Bi2Te2Se (space group Immm, orthorhombic) by vdW-DF-cx → atomic volume 32.9 Å³/atom
ordered ZnSe0.5S0.5 (space group P-4m2, tetragonal), superlattice with 2/2 periodicity by DFT-r2SCAN → atomic volume 21.1 Å³/atom
LaYCuZn (space group F-43m, cubic) by DFT-r2SCAN → atomic volume 23.7 Å³/atom
AgInTe2 (space group I-42d), +1.5% uniaxial strain along [110] by DFT-HSE06 → atomic volume 34.4 Å³/atom; vs experiment: unstrained AgInTe2 (I-42d): volume = 33.02 Å³/atom (diffraction)
LiH3O2 (space group C2/m, monoclinic) by r2SCAN+D3(BJ) → atomic volume 7.3 Å³/atom; vs experiment: volume = 7.59 Å³/atom (diffraction)
distrontium stannate (space group Cmce, orthorhombic), (100) in-plane biaxial strain of -1% by MACE-MPA-0+D3(BJ) (machine-learned potential) → atomic volume 14.8 Å³/atom
KSnP (space group R3m, rhombohedral) by DFT-HSE06 → atomic volume 29.6 Å³/atom
CaLa2Zn (space group P4/mmm, tetragonal), (100) in-plane biaxial strain of -0.8% by PBEsol+D3(BJ) → atomic volume 28.5 Å³/atom
Ag2HgSnS4 (space group I-42m) by HISS → atomic volume 24.6 Å³/atom
CuGaSTe (space group I212121) by DFT-HSE06 → atomic volume 23.0 Å³/atom
ordered Sc0.5Al0.5N (space group C2/m, monoclinic) by PET-MAD-S 1.6 (machine-learned potential) → atomic volume 11.6 Å³/atom
zinc-blende strontium monoxide by PET-OMat-S (machine-learned potential) → atomic volume 22.3 Å³/atom; vs experiment: SrO (Fm-3m): volume = 17.01 Å³/atom (diffraction)